Calculated properties

| crystal | symmetry | system | method | remark | magnetization M [Bohr magnetons per atom] | experiment |
|---|---|---|---|---|---|---|
| BaMnAsCl | Cm | under biaxial strain of +3.6% in the (001) plane | rev-vdW-DF2 | - | 0.0 | - |
| TiVO4 | Pmmm | -1.5% biaxial strain in the (001) plane | r²SCAN | - | 0.2 | - |
| WVS₄ | P6̄m2 | under biaxial strain of -1% in the (0001) plane | PBE+D3(BJ) | - | 0.1 | - |
| VAsBr | Cmmm | at a pressure of 4 GPa | r²SCAN | - | 0.1 | - |
| Mo3Ni | Pm-3m | on the lattice of Fe3Ni | GGA-PBE | - | 0.0 | - |
| Ru₂CoPd | P4/mmm | - | GGA-PBE | doubtful | 0.4 | - |
| Mg₆CoNi₂ | P2 | under biaxial strain of +2% in the (001) plane, other dimensions fixed | GGA-PBEsol | - | 0.1 | - |
| CoNi₂Cu | P6̄m2 | - | r²SCAN | - | 0.8 | - |
| Cr₄CN₃ | Cmmm | - | GGA-PBE | - | 0.8 | - |
| NaFeAlF₆ | Imma | - | PBE+U | - | 0.0 | - |
| KFeSe₂ | C2/c | - | GGA-PBEsol | - | 0.0 | - |
| MnCo₃ | P4/mmm | - | r²SCAN | - | 0.0 | Co0.75Mn0.25 (alloy, Fm-3m): saturation moment per atom 0.5 μB (magnetisation) |
| CoPt₂Ni | Pmmm | under biaxial strain of -1.5% in the (001) plane | DFT-LDA | - | 0.7 | - |
| CoFeNi₂ | P4mm | uniaxially strained by -1% along [001] | GGA-PBE | - | 1.4 | - |
| kagome LuMn₆Sn₆ | - | spins antiparallel between neighbouring (101̄1) planes | GGA-PBE | - | 0.0 | - |
| Cr₃SiO₈ | Pmmm | uniaxially strained by +2.4% along [001] | GGA-PBE | - | 0.5 | - |
| RuRh3Co2 | C2/m | - | GGA-PBE | - | 0.5 | - |
| FeV₂O₃F₆ | C2 | - | r²SCAN | - | 0.3 | - |
| CoNiSi₂ | Pmm2 | - | DFT-LDA | - | 0.0 | - |
| cubic Mn₃Ga | Fm3̄m | spins antiparallel between neighbouring (110) planes | MS2 | - | 0.0 | Mn3Ga (cubic D0_3, Fm-3m): saturation moment per atom 0.133 μB (film, 300 K, on V-buffered MgO, possible atomic disorder) |
| Fe3Co2Mn | P-3m1 | +2% biaxial strain in the (10-10) plane | GGA-PBEsol | - | 2.2 | - |
| Ba₂SrCr₂O₆ | I4/mmm | - | PBE+U | - | 0.5 | - |
| Ti₂NbVS₈ | Pmmm | - | GGA-PBE | - | 0.1 | - |
| Ti₃Co₃Ge₂Si | P6̄2m | under biaxial strain of +1% in the (0001) plane | PW91 | - | 0.1 | - |